{"compound": "PuI3", "space_group": "R-3", "method": "HSE", "calculated least direct gap [eV]": 2.73}
{"compound": "C7H8O2S2", "space_group": "P21/c", "method": "r2SCAN+rVV10", "calculated least direct gap [eV]": 2.80}
{"compound": "MgAgKCl4", "space_group": "P21/m", "method": "HSE", "calculated least direct gap [eV]": 4.80, "calculated band gap with spin-orbit coupling [eV]": 4.72}
{"compound": "TiAmO3Cl", "space_group": "C2/m", "method": "HSE", "calculated least direct gap [eV]": 2.94}
{"compound": "ordered Cd0.8Zn0.2O", "space_group": "I4", "method": "HSE", "calculated least direct gap [eV]": 2.24, "calculated band gap with spin-orbit coupling [eV]": 1.04, "lab value": "Cd0.8Zn0.2O (alloy, Fm-3m): optical gap = 2.52 eV (film, Optical gap)"}
{"compound": "OsNa5O4N", "space_group": "Cmcm", "method": "HSE", "calculated least direct gap [eV]": 2.59, "calculated band gap with spin-orbit coupling [eV]": 2.52, "calculated least direct gap with spin-orbit coupling [eV]": 2.60}
{"compound": "tetragonal TiPbO3", "space_group": "P4mm", "method": "HSE", "calculated least direct gap [eV]": 3.98, "calculated band gap with spin-orbit coupling [eV]": 3.04, "calculated least direct gap with spin-orbit coupling [eV]": 3.71}
{"compound": "Ba10N5Cl4F", "space_group": "R-3m", "method": "r2SCAN+rVV10", "calculated least direct gap [eV]": 1.13}
{"compound": "AlScAg2Se4", "space_group": "Pmn21", "method": "HSE", "calculated least direct gap [eV]": 2.70, "calculated band gap with spin-orbit coupling [eV]": 2.65}
{"compound": "InCeBaBr6", "space_group": "P-31c", "method": "r2SCAN+U", "calculated least direct gap [eV]": 2.13}
{"compound": "Cr3KSe3", "space_group": "P63/m", "method": "HSE", "calculated least direct gap [eV]": 1.65}
{"compound": "OsRb2O2F4", "space_group": "C2/m", "method": "HSE", "calculated least direct gap [eV]": 3.19, "calculated band gap with spin-orbit coupling [eV]": 3.18, "calculated least direct gap with spin-orbit coupling [eV]": 3.18}
{"compound": "AcBr3", "space_group": "P63/m", "method": "HSE", "calculated least direct gap [eV]": 5.17, "calculated band gap with spin-orbit coupling [eV]": 4.94, "calculated least direct gap with spin-orbit coupling [eV]": 4.94}
{"compound": "La2MgZnSe5", "space_group": "Cmc21", "method": "HSE", "calculated least direct gap [eV]": 1.95, "calculated band gap with spin-orbit coupling [eV]": 1.64}
{"compound": "PaFr3F8", "space_group": "I4/mmm", "method": "r²SCAN", "calculated least direct gap [eV]": 5.06, "calculated band gap with spin-orbit coupling [eV]": 4.76, "calculated least direct gap with spin-orbit coupling [eV]": 4.78}
{"compound": "Al2AgKCl8", "space_group": "R-3", "method": "r2SCAN+rVV10", "calculated least direct gap [eV]": 4.45}
{"compound": "Cu2AsO5", "space_group": "Cmcm", "method": "HSE", "calculated least direct gap [eV]": 1.12}
{"compound": "C18H20N2S2", "space_group": "P-1", "method": "HSE", "calculated least direct gap [eV]": 3.76, "calculated band gap with spin-orbit coupling [eV]": 3.55}
{"compound": "TaOF3", "space_group": "Cmcm", "method": "HSE", "calculated least direct gap [eV]": 4.85, "calculated band gap with spin-orbit coupling [eV]": 4.82, "calculated least direct gap with spin-orbit coupling [eV]": 4.82}
{"compound": "YbMnO4", "space_group": "I41/amd", "method": "HSE", "calculated least direct gap [eV]": 2.46}
{"compound": "Pb4RaSe5", "space_group": "Immm", "method": "r2SCAN+rVV10", "calculated least direct gap [eV]": 1.33, "calculated band gap with spin-orbit coupling [eV]": 0.61}
{"compound": "TaFeO4", "space_group": "Pnc2", "method": "HSE", "calculated least direct gap [eV]": 3.78, "calculated band gap with spin-orbit coupling [eV]": 3.74}
{"compound": "IrLa2Rb2O7", "space_group": "R-3c", "method": "HSE", "calculated least direct gap [eV]": 2.24}
{"compound": "Ga2Fr2As2O7", "space_group": "Imm2", "method": "HSE", "calculated least direct gap [eV]": 4.88, "calculated band gap with spin-orbit coupling [eV]": 4.81, "calculated least direct gap with spin-orbit coupling [eV]": 4.86}